We ran vdW-DF2 on nickel on the iron site (Ni_Fe) in Sr₃Fe₃Si₂SbO₁₄ (P321, No. 150) (site fraction 1/6) (remark: not the ground state) and found that its calculated largest spacing between adjacent energy levels near the Fermi level is 0.321 eV and its calculated energy gap between occupied and unoccupied states is 0.321 eV.

When a neutral Sc-on-Y antisite (site 1 of 4) in Y6ScAlN8 (P2/m) (32-atom cell) is calculated with DSH, the calculated largest spacing between adjacent energy levels near the Fermi level is 1.417 eV and the calculated energy gap between occupied and unoccupied states is 1.417 eV.

We ran HISS on SnSe₅ (C2/m, No. 12) and found that its calculated largest spacing between adjacent energy levels near the Fermi level is 1.081 eV and its calculated energy gap between occupied and unoccupied states is 1.081 eV.

We ran optPBE-vdW on a neutral vacant tellurium site (Va_Te) in SnGe₅Se₅Te (P3m1, No. 156) (48-site supercell) and found that its calculated largest spacing between adjacent energy levels near the Fermi level is 0.209 eV and its calculated energy gap between occupied and unoccupied states is 0.209 eV.

We ran HSE06+D3(BJ) on Hg substituting for Ga in GaS (R-3m) (1 in 14) and found that its calculated largest spacing between adjacent energy levels near the Fermi level is 2.076 eV and its calculated energy gap between occupied and unoccupied states is 0.000 eV. In the lab, GaS (3-layer polytype, R-3m) shows a band gap of 2.55 eV (film, room-temperature photoluminescence).

We ran HSE06 on BaZrAs₂O₈ (C2/m, No. 12) and found that its calculated largest spacing between adjacent energy levels near the Fermi level is 5.748 eV and its calculated energy gap between occupied and unoccupied states is 5.748 eV.

When stannic sulfide (Fd-3m, No. 227) is calculated with DD-r²SCANH, the calculated largest spacing between adjacent energy levels near the Fermi level is 2.413 eV and the calculated energy gap between occupied and unoccupied states is 2.413 eV. Experimentally, SnS2 (P-3m1) has a band gap of 2.28 eV (single crystal, p-type, halogen-free vapor transport, 5% excess sulfur).

We ran PBEsol+D3 on a neutral vacant selenium site (Va_Se) (site 6 of 7) in MgZn₆Se₇ (R3m, No. 160) (42-site supercell) and found that its calculated largest spacing between adjacent energy levels near the Fermi level is 1.444 eV and its calculated energy gap between occupied and unoccupied states is 1.444 eV.

We ran HSE06+SOC on P substituting for Se (site 1 of 2) in NbSe2Br2 (C2/m) (1 in 20) and found that its calculated largest spacing between adjacent energy levels near the Fermi level is 1.187 eV, its calculated energy gap between occupied and unoccupied states is 1.187 eV, its total magnetization of the cell is 0.998 μ_B, its maximum local spin moment is 0.377 μ_B and its maximum on-site orbital magnetic moment (absolute value) is 0.000 μ_B.

When CuGa5Te8 (C2) is calculated with HSE06, the calculated largest spacing between adjacent energy levels near the Fermi level is 0.850 eV and the calculated energy gap between occupied and unoccupied states is 0.850 eV.

When ThPbI6 (P-31c) is calculated with HSE06, the calculated largest spacing between adjacent energy levels near the Fermi level is 3.048 eV and the calculated energy gap between occupied and unoccupied states is 3.048 eV.

When arsenic on the antimony site (As_Sb) (site 3 of 4) in HgGa₄Sb₄Te (R3m, No. 160) (site fraction 1/16) is calculated with HISS+SOC, the calculated largest spacing between adjacent energy levels near the Fermi level is 0.374 eV and the calculated energy gap between occupied and unoccupied states is 0.374 eV.